crystal & space group & functional & result & experimental value \\
\hline
actinium gallium oxide (AcGaO3) & Imma & HSE06 hybrid DFT & calculated minimum vertical gap between the valence and conduction bands 5.02 eV; ρ 9.35 g/cm3 & - \\
NaLi2(N3)3 & R-3c & r2SCAN meta-GGA & calculated minimum vertical gap between the valence and conduction bands 4.43 eV & - \\
xenotime-type LuPO4 & - & HSE06 hybrid DFT & calculated minimum vertical gap between the valence and conduction bands 8.03 eV & optical gap 8.6 eV (host exciton creation energy) \\
AcTeBr & Pmmn & HSE06 hybrid DFT & calculated minimum vertical gap between the valence and conduction bands 3.00 eV & - \\
CsGe2SiP3 & Pmc21 & HSE06 hybrid DFT & calculated minimum vertical gap between the valence and conduction bands 2.19 eV & - \\
rubidium indium oxide (RbInO2) & R-3m & HSE06 hybrid DFT & calculated minimum vertical gap between the valence and conduction bands 3.87 eV & - \\
NaY(O2)2 & Fddd & HSE06 hybrid DFT & calculated minimum vertical gap between the valence and conduction bands 4.30 eV; ρ 3.90 g/cm3; formation energy ΔE_cp relative to the most competing phases 142 meV/atom & - \\
NaLi3S2 & P4/nmm & HSE06 hybrid DFT & calculated minimum vertical gap between the valence and conduction bands 4.41 eV & - \\
cesium rubidium aluminum fluoride (CsRb2AlF6) & P21/m & r2SCAN meta-GGA & calculated minimum vertical gap between the valence and conduction bands 7.47 eV & - \\
potassium lithium sulfide (KLiS) & P4/nmm & HSE06 hybrid DFT & calculated minimum vertical gap between the valence and conduction bands 4.30 eV & - \\
copper phosphide (CuP2) & P21/c & r2SCAN meta-GGA & calculated minimum vertical gap between the valence and conduction bands 1.01 eV & - \\
SrHI & P4/nmm & r2SCAN+rVV10 & calculated minimum vertical gap between the valence and conduction bands 3.70 eV & - \\
Ba2MgB2S6 & R-3m & HSE06 hybrid DFT & calculated minimum vertical gap between the valence and conduction bands 1.62 eV; ρ 3.41 g/cm3; formation energy ΔE_cp relative to the most competing phases 86 meV/atom & - \\
ZnAlSbTe & Cc & HSE06 hybrid DFT & calculated minimum vertical gap between the valence and conduction bands 2.13 eV & - \\
NaNbO2 & P63/mmc & r2SCAN+rVV10 & calculated minimum vertical gap between the valence and conduction bands 1.85 eV & - \\
Ca3Mg3Te2O12 & R3 & HSE06 hybrid DFT & calculated minimum vertical gap between the valence and conduction bands 5.00 eV; bandgap calculated with spin–orbit coupling (SOC) 4.78 eV & - \\
tin tungsten oxide (SnWO4) & I41/a & HSE06 hybrid DFT & calculated minimum vertical gap between the valence and conduction bands 3.23 eV & SnWO4 (β, P213): band gap 2.7 eV (approximate) \\
Li2SrGeO4 & I-42m & HSE06 hybrid DFT & calculated minimum vertical gap between the valence and conduction bands 6.14 eV; ρ 4.21 g/cm3; formation energy ΔE_cp relative to the most competing phases 8 meV/atom & - \\
CsNaThTe3 & Cmcm & HSE06 hybrid DFT & calculated minimum vertical gap between the valence and conduction bands 2.46 eV & - \\
Cs2TeBr6 & P-3m1 & r2SCAN+rVV10 & calculated minimum vertical gap between the valence and conduction bands 2.48 eV & - \\
rubidium vanadium oxide (Rb3V5O14) & P31m & HSE06 hybrid DFT & calculated minimum vertical gap between the valence and conduction bands 3.57 eV & - \\
Rb3CrN3 & Cmcm & HSE06 hybrid DFT & calculated minimum vertical gap between the valence and conduction bands 0.56 eV & - \\
rubidium niobium telluride (Rb3NbTe4) & P-421c & HSE06 hybrid DFT & calculated minimum vertical gap between the valence and conduction bands 1.82 eV; bandgap calculated with spin–orbit coupling (SOC) 1.64 eV & - \\
zinc tantalum nitride (Zn2TaN3) & Cmc21 & HSE06 hybrid DFT & calculated minimum vertical gap between the valence and conduction bands 3.57 eV & - \\